DFT results

- Hf$_3$Ti$_3$GeSi$_2$ in P$\bar{6}$2m, hexagonal: r2SCAN computed band gap 0.00 eV
- MgY$_2$S$_3$ in I4/mmm, tetragonal, (110) surface plane, film thickness 10.7 Å: HSE06 computed band gap 0.00 eV
- LaRhNiSnAs in P4/nmm, (101) surface, 11.9 Å film: HSE06 computed band gap 0.00 eV
- Hf$_2$Ti$_2$BiSb in I4mm, tetragonal, (100) surface plane, film thickness 4.0 Å: HSE06 computed band gap 0.00 eV
- Li$_2$SrGeS$_4$ in I$\bar{4}$2m, tetragonal, (100) surface plane, film thickness 16.3 Å: PBEsol computed band gap 2.17 eV [observed: bulk Li2SrGeS4 (tetragonal, I-42m): band gap = 3.75 eV]
- MgRhZn in Pm, monoclinic: optPBE-vdW computed band gap 0.00 eV
- Zr$_2$PdAl$_2$ in P4/mbm, tetragonal, (100) surface plane, film thickness 19.4 Å: r2SCAN computed band gap 0.00 eV
- LaPt$_4$CuGa$_2$ in R$\bar{3}$m, rhombohedral, (11$\bar{2}$0) surface plane, film thickness 8.5 Å: HSE06 computed band gap 0.00 eV
- MnS2 in P-3m1, sheet, 1 layer: HSE06 (remark: doubtful) computed band gap 0.63 eV [observed: bulk MnS2 (Pa-3): band gap = 2.0 eV (approximate value quoted from Zhou et al.)]
- Zn$_2$Sn$_2$GeO$_8$ in C2/m, monoclinic, (100) surface plane, film thickness 15.6 Å: HSE06@PBE computed band gap 3.44 eV
- PuIr$_2$Si$_2$ in P4/nmm, tetragonal, (100) surface plane, film thickness 4.1 Å: PBEsol (remark: not the ground state) computed band gap 0.00 eV
- WSi$_2$C$_3$, thin film exposing the (010) face, slab thickness of about 14 Å, surface indexed in the ordered cell: optB86b-vdW computed band gap 0.00 eV
- AgNiO2 in C2/c: HSE06 (remark: doubtful) computed band gap 0.69 eV
- OsBiSe in P2$_1$/c, monoclinic: PBEsol computed band gap 0.51 eV
- SrAuCuGe$_2$ in I$\bar{4}$m2, tetragonal, (100) surface plane, film thickness 10.9 Å: HSEsol computed band gap 0.00 eV
- BaSn$_2$Te$_3$ in P$\bar{3}$m1, trigonal, (11$\bar{2}$0) surface plane, film thickness 9.2 Å: r2SCAN computed band gap 1.32 eV
- Ge2SnSiO8 in Imm2: HSE06@PBE computed band gap 3.62 eV
- CuBSe$_2$ in Pna2$_1$, orthorhombic, (010) surface plane, film thickness 3.7 Å: HSE06 computed band gap 2.18 eV
- InSnBi in I4mm, tetragonal, (100) surface plane, film thickness 5.4 Å: r2SCAN+SOC computed band gap 0.00 eV
- ZnHg$_2$Se$_3$ in P1, triclinic: LDA computed band gap 0.44 eV
- TiNb$_2$Ru$_3$ in P$\bar{3}$m1, trigonal, (10$\bar{1}$0) surface plane, film thickness 7.6 Å: r2SCAN+SOC computed band gap 0.00 eV
- ZrWN$_2$ in P$\bar{6}$, hexagonal: HSE06 computed band gap 0.00 eV
- YAuAgIn in F-43m: PBEsol computed band gap 0.00 eV
- TiCoSn in P6$_3$/mmc, hexagonal, (10$\bar{1}$0) surface plane, film thickness 11.4 Å: HSE06 computed band gap 0.00 eV
- V$_2$WSiGe$_5$ in P1, triclinic: HSE06 computed band gap 0.00 eV
- FeCoPtNi in I$\bar{4}$m2, tetragonal, (100) surface plane, film thickness 3.7 Å: HSE06 computed band gap 0.00 eV
- Hf$_2$ZrSnS$_8$ in C2/m, monoclinic, 2D sheet, 3-layer slab: HSE06+D3(BJ) computed band gap 1.73 eV
- TaWCN in P-6m2, (11-20) surface, 5.8 Å film: HSE06 computed band gap 0.00 eV
- Cu$_3$AgIn$_4$Te$_8$ in Cm, monoclinic: HSE06 (remark: doubtful) computed band gap 0.22 eV
- ordered ZrS$_{0.5}$Se$_{1.5}$ in Pmn2$_1$, orthorhombic: HSE06+D3 computed band gap 1.19 eV
- rock-salt ScS in Fm-3m: PBEsol computed band gap 0.00 eV [observed: band gap = 0 eV (metallic, no gap)]
- Hf$_2$CN in P4/nmm, tetragonal, (100) surface plane, film thickness 4.8 Å: HSE03+SOC computed band gap 0.00 eV